DFT results

Crystal; Space group; Functional; Remark; Result; experiment
AlFe2Dy; P-3m1, no. 164; DFT (r2SCAN); 4f moments left out; "largest local moment 2.68 μ_B; saturation magnetic polarisation Js 0.75 T; absolute spin polarisation at the Fermi level 19 %; energy of the lowest non-ferromagnetic order relative to the ferromagnetic state 13 meV per magnetic atom"; -
RuNiLa2O6; P21/c, no. 14; r2SCAN+U; -; "largest local moment 1.66 μ_B; saturation magnetic polarisation Js 0.00 T; energy of the lowest non-ferromagnetic order relative to the ferromagnetic state -13 meV per magnetic atom"; -
NbSi15B8P8; C2, no. 5; r2SCANh; -; "largest local moment 0.40 μ_B; saturation magnetic polarisation Js 0.00 T; energy of the lowest non-ferromagnetic order relative to the ferromagnetic state -2 meV per magnetic atom"; -
Mn15PbO4F24; Cm, no. 8; r2SCAN+U; -; "largest local moment 4.22 μ_B; saturation magnetic polarisation Js 0.00 T; energy of the lowest non-ferromagnetic order relative to the ferromagnetic state -23 meV per magnetic atom"; -
Re2FeSi; Imm2; DFT (r2SCAN); the magnetic order is undecided; "largest local moment 2.11 μ_B; saturation magnetic polarisation Js 0.43 T; absolute spin polarisation at the Fermi level 4 %"; -
Lu12Y11AgO24(O2)12; Cm; DFT (r2SCAN); the magnetic order is undecided; "largest local moment 0.58 μ_B; saturation magnetic polarisation Js 0.03 T; energy of the lowest non-ferromagnetic order relative to the ferromagnetic state 0.0 meV per magnetic atom"; -
Al31NbSb8As24; R3m, no. 160; r2SCAN+rVV10; the magnetic order is undecided; "largest local moment 1.17 μ_B; saturation magnetic polarisation Js 0.01 T; energy of the lowest non-ferromagnetic order relative to the ferromagnetic state -2 meV per magnetic atom"; -
Ni16ZrTi7O32; P-43m; hybrid DFT (HSE06); the magnetic order is undecided; "largest local moment 1.71 μ_B; saturation magnetic polarisation Js 0.64 T; energy of the lowest non-ferromagnetic order relative to the ferromagnetic state 1 meV per magnetic atom"; -
Ru2GdB2; Fddd, no. 70; DFT (r2SCAN); the magnetic order is undecided; "largest local moment 7.01 μ_B; saturation magnetic polarisation Js 1.14 T; absolute spin polarisation at the Fermi level 10 %; energy of the lowest non-ferromagnetic order relative to the ferromagnetic state 0.0 meV per magnetic atom"; -
Ag8Hg4Ge3TaTe8S8; C2; r2SCAN+rVV10; -; "largest local moment 0.20 μ_B; saturation magnetic polarisation Js 0.00 T; absolute spin polarisation at the Fermi level 0.00 %; energy of the lowest non-ferromagnetic order relative to the ferromagnetic state -10 meV per magnetic atom"; -
Y2Mn2Co15; R-3m; DFT (r2SCAN); -; "largest local moment 3.48 μ_B; saturation magnetic polarisation Js 1.50 T; absolute spin polarisation at the Fermi level 46 %; energy of the lowest non-ferromagnetic order relative to the ferromagnetic state 113 meV per magnetic atom"; -
Al22PrO34; P1, no. 1; DFT (r2SCAN); 4f moments left out; "largest local moment 0.19 μ_B; saturation magnetic polarisation Js 0.00 T; energy of the lowest non-ferromagnetic order relative to the ferromagnetic state -6 meV per magnetic atom"; -
WMn3O6; R-3, no. 148; r2SCAN+U; the magnetic order is undecided; "largest local moment 4.14 μ_B; saturation magnetic polarisation Js 0.49 T; energy of the lowest non-ferromagnetic order relative to the ferromagnetic state -13 meV per magnetic atom"; WMn3O6 (Ni3TeO6-type, R3): ordered moment = 4.2 μB (for Mn, 5 K, neutron powder diffraction)
Ti2N; Cmcm, no. 63; DFT (r2SCAN); -; "largest local moment 0.20 μ_B; saturation magnetic polarisation Js 0.00 T; absolute spin polarisation at the Fermi level 0.00 %; energy of the lowest non-ferromagnetic order relative to the ferromagnetic state -7 meV per magnetic atom"; -
Al20LuGd11O48; F222, no. 22; DFT (r2SCAN); the magnetic order is undecided; "largest local moment 6.87 μ_B; saturation magnetic polarisation Js 0.09 T; energy of the lowest non-ferromagnetic order relative to the ferromagnetic state -1 meV per magnetic atom"; -
ZnPdTi6; Pm-3, no. 200; DFT (r2SCAN); -; "largest local moment 0.40 μ_B; saturation magnetic polarisation Js 0.00 T; absolute spin polarisation at the Fermi level 0.00 %; energy of the lowest non-ferromagnetic order relative to the ferromagnetic state -6 meV per magnetic atom"; -